Q: What does PBE+D3(BJ) give for InGaSe3 (space group R3m)?
A: The calculated bandgap energy is 0.33 eV.

Task: estimate the HSE03 result for Sr2ScRuO6 (space group R-3).
Answer: calculated bandgap energy 1.70 eV

In the lab, bulk Ti2AlC (MAX phase, P63/mmc) shows a band gap of 0 eV (a metal, no gap).
Q: What does DFT (PBEsol) give for a (10-10)-oriented surface of Ti2AlC MAX phase (space group P63/mmc) (10.6 Å thick film)?
A: The calculated bandgap energy is 0.00 eV.

Task: estimate the r²SCAN0 result for ZrHf2GeO8 (space group Pmm2).
Answer: calculated bandgap energy 6.59 eV

Q: What does HSE06@PBE give for a (100)-oriented surface of cristobalite-type BAsO4 (9.0 Å thick film)?
A: The calculated bandgap energy is 5.00 eV.

Experimentally, bulk MgO (Fm-3m) has a band gap of 7.6 eV.
Q: What does HSE06 hybrid DFT give for the (001) surface of MgO (space group Fm-3m) (12.6 Å film)?
A: The calculated bandgap energy is 5.00 eV.

Task: estimate the HSE06 hybrid DFT result for a (100)-oriented surface of InBAlAs3 (space group Imm2) (9.6 Å thick film).
Answer: calculated bandgap energy 0.00 eV

Q: What does DFT (PBE) give for a (110)-oriented surface of TiCrN2 (space group P4/mmm) (8.4 Å thick film)?
A: The calculated bandgap energy is 0.00 eV.

Q: What does r²SCANh give for SrBaZr2O6 (space group P4/mmm)?
A: The calculated bandgap energy is 4.62 eV.

Measurements on MgGeO3 (Pbca) find an optical gap of 5.68 eV (polycrystal, 295 K, diffuse reflectance).
Q: What does HSE06 hybrid DFT give for MgGeO3 (space group C2/m)?
A: The calculated bandgap energy is 4.47 eV.

Experimentally, bulk YTaO4 (phase not stated) has an optical gap of 5.0 eV (luminescence excitation spectrum).
Task: estimate the HSE06@PBE result for a (100)-oriented surface of YTaO4 (space group P21) (15.5 Å thick film).
Answer: calculated bandgap energy 4.85 eV

Q: What does revPBE give for the (010) surface of Co3NiSi2 (space group P21/m) (3.7 Å film)?
A: The calculated bandgap energy is 0.00 eV.